Calculated properties

With DFT-PBEsol, we obtain for double perovskite Ba2ScNbO6 [Fm-3m] an average volume per atom of 13.7 Å³/atom. Calculations on Co₁₂TaTi₃ [R3̄m, No. 166] (-1.2% (0001) biaxial strain) with MACE-MPA-0 (machine-learned potential) yield an average volume per atom of 11.6 Å³/atom. Calculations on Re3As2S3 [P-62m] with DFT-PBE yield an average volume per atom of 16.4 Å³/atom. Calculations on t-O₂Zr with WC yield an average volume per atom of 11.1 Å³/atom. Measurements on it find a volume of 11.16 Å³/atom (diffraction).